crystal & symmetry & case & expt. & method & remark & result \\
\hline
LaBrI$_2$ & Cmcm & - & - & HSE06+D3 & - & theoretical direct band gap 3.445 eV \\
ScNbO$_4$ (scandium niobium oxide) & Pnc2 & - & ScNbO4 (monoclinic wolframite-type, P2/c): band gap 4.8 eV (powder, UV-vis diffuse reflectance) & HSE06 & - & theoretical direct band gap 4.927 eV \\
Fr2AgAsCl6 & Fm-3m & - & - & HSE06 & - & theoretical direct band gap 3.270 eV \\
RbCaH$_2$F & P4/mmm & uniaxial strain ε = +0.8% along [100] & - & WC & - & theoretical direct band gap 2.881 eV \\
Ga$_5$AlP$_2$As$_4$ & R3 & uniaxial strain ε = +1.2% along [1-100] & - & r2SCAN & - & theoretical direct band gap 1.194 eV \\
GeO2 & Pa-3 & - & GeO2 (rutile, P42/mnm): band gap 4.68 eV & HSE06 & - & theoretical direct band gap 3.188 eV \\
SrLaPSe & R3m & (0001) biaxial strain, ε$_∥$ = +1.6%, ε$_⊥$ = 0 & - & HSE06 & - & theoretical direct band gap 1.998 eV \\
Bi$_2$O$_2$S & P-3m1 & - & - & DD-r²SCANH & - & theoretical direct band gap 2.846 eV \\
Cu2SnS3 & Imm2 & - & - & HSEsol & doubtful & theoretical direct band gap 0.593 eV \\
Ag$_3$Tl$_2$BiO$_6$ (silver thallium bismuth oxide) & C2/m & biaxially strained by +1.6% in the (100) plane & - & AM05 & - & theoretical direct band gap 1.479 eV \\
BaSiF$_6$ & Fm-3m & biaxially strained by +1.5% in the (001) plane & - & LDA & - & theoretical direct band gap 6.613 eV \\
In2Ga2S5Se & C2 & -4.5% uniaxial strain along [100], other dimensions held & - & r2SCAN & - & theoretical direct band gap 0.940 eV \\
NaSe (sodium selenide) & Cmce & - & - & HSE06 & - & theoretical direct band gap 2.009 eV \\
Sn4PbSeTe4 & R3m & - & - & HSE12 & - & theoretical direct band gap 0.648 eV \\
ordered SnS$_{0.25}$Se$_{0.5}$Te$_{0.25}$ & R3m & - & - & HISS & - & theoretical direct band gap 0.379 eV \\
TiSi5C6 & P3m1 & - & - & HSE06 & - & theoretical direct band gap 2.314 eV; hole effective mass m$_h$* harmonically averaged over directions 0.727 m_0 \\